Computed values

With DFT-PBEsol, we obtain for ordered GaP0.4Sb0.6 (Imm2) (remark: without LO-TO splitting) an ω_max(Γ) of 352 cm⁻¹.
With PET-OMAD-S (machine-learned potential), we obtain for SrCaAgAs (F-43m) a longitudinal acoustic velocity (polycrystalline average) of 3.863 km/s, an aggregate shear-wave velocity VS of 2.234 km/s and an elastic Debye temperature θD of 252.4 K.
Calculations on Cu2CdSiSe2Te2 (C2) with MGGAC yield an electron effective mass of 0.17 m0.
Calculations on Pb4CdSTe4 (R-3m) (at 4 GPa) with CAM-B3LYP yield a V/N of 30.1 Å^3/atom.
With DFT-PBEsol, we obtain for TaPd (P4/mmm) an electronic density of states near the Fermi level (within about 0.2 eV) of 0.741 states/eV per atom, an avg. Fermi velocity vF of 5.191 10⁵ m/s, a G_Hill of 86.12 GPa, a VRH-averaged elastic modulus E of 229.8 GPa, an elastic tensor component C11 of 416.8 GPa and an elastic tensor component C12 of 107.9 GPa.
With DFT-PBEsol, we obtain for Ta2Al3 (C2/m) a calculated electronic band gap of 0.00 eV.
With DFT (LDA), we obtain for Sr2LaTaO6 (R-3) an electron effective mass of 0.65 m0.
Calculations on kesterite Li2CuPS4 with DFT (LDA) (remark: doubtful) yield an electron effective mass of 0.99 m0.
Calculations on Ti5Mo (Cmmm) with DFT-PBEsol yield a formation energy of -0.03 eV atom⁻¹.
Calculations on V5Cr3 (R32) with SevenNet-0 (machine-learned potential) yield a G_Hill of 43.50 GPa, a VRH-averaged elastic modulus E of 123.7 GPa, a maximum zone-centre vibrational frequency of the computational cell of 274.6 cm⁻¹, a ΔE_mix vs. Pm-3n Cr and Pm-3n V of -128.8 meV/atom, an isotropic Poisson ratio (VRH) of 0.421 and a longitudinal acoustic velocity (polycrystalline average) of 6.921 km/s.
With rVV10, we obtain for FeV2S6 (C2/m) a softest optical mode frequency at q = 0 (negative if unstable) of -158.9 cm⁻¹.
Calculations on Ba2LaTaO6 (R-3) (+2.4% biaxial strain in the (10-10) plane) with DFT-HSE06 yield a unit-cell parameter c of 15.15 Å, a density of 6.992 g/cm³, a mean NN distance of 2.191 Å, a distance from barium to the closest atom in its first coordination shell of 2.746 Å, a maximum first-shell Ba–neighbour separation r_max of 2.783 Å and an out-of-plane strain normal to (10-10) of -2.873 %.
Calculations on Sr2AgAl (C2) with DFT-HSE06 yield an electronic density of states near the Fermi level (within about 0.4 eV) of 0.640 states/eV per atom.
Calculations on CrNi4 (I4/m) (at the lattice parameters of MoNi4) with DFT-HSE06 (remark: without LO-TO splitting) yield an ω_max(Γ) of 248 cm⁻¹.
Calculations on barium carbonate (BaCO3) (R3m) (-0.5% biaxial strain parallel to (0001)) with WC yield a V/N of 14.7 Å^3/atom. When unstrained BaCO3 (Pnma) is measured, the volume is 15.19 Å³/atom (diffraction).
Calculations on SbNbO4 (Cmc21) (+0.8% biaxial strain parallel to (001)) with DFT-PBEsol yield an energy relative to the unstrained structure of 1.188 meV/atom and an average of the two in-plane principal stresses (tension taken as positive) of 1.712 GPa.
With DFT-r2SCAN, we obtain for Cd3Mg3S5Te (P3m1) a softest optical mode frequency at q = 0 (negative if unstable) of 21.30 cm⁻¹.
Calculations on VPtSSe3 (Pm) with rev-vdW-DF2+SOC yield a magnetic moment per atom of 0.16 μB per atom.
Calculations on YZrB4 (P6/mmm) (m/n superlattice, m = 1, n = 1) with DFT-HSE06 yield a V/N of 11.0 Å^3/atom.
With DFT-HSE06, we obtain for Mg3SnS4 (P4/mmm) (+1.8% [100]/[001] shear strain) an energy relative to the unstrained structure of 0.746 meV/atom and a shear stress of 0.676 GPa.
Calculations on Fe6Co4MnNi (C2/m) with DFT-r2SCAN yield a magnetic moment per atom of 2.41 μB per atom.
Calculations on Ge2STe3 (Cm) (+1.6% biaxial strain in the (001) plane) with HSE06+D3(BJ) (remark: doubtful: a label or description may not fit the structure that was computed) yield a calculated minimum direct band gap of 0.789 eV, an energy relative to the unstrained structure of 2.736 meV/atom and an average of the two in-plane principal stresses (tension taken as positive) of 0.872 GPa.
Calculations on hexagonal zinc telluride (P63mc) (-2.4% biaxial strain parallel to (10-10)) with DFT-PBEsol (remark: doubtful) yield a mean clamped-ion dielectric constant of 8.740 and a long-wavelength refractive index n∞ averaged over polarisation directions of 2.956. When unstrained ZnTe (F-43m) is measured, the electronic permittivity is 7.3 (optical dielectric constant). When unstrained ZnTe (zincblende, F-43m) is measured, the refractive index is 2.8 (at 1030 nm).
With mBEEF, we obtain for BaSrCaFeS6 (F-43m) a formation energy of -1.20 eV atom⁻¹.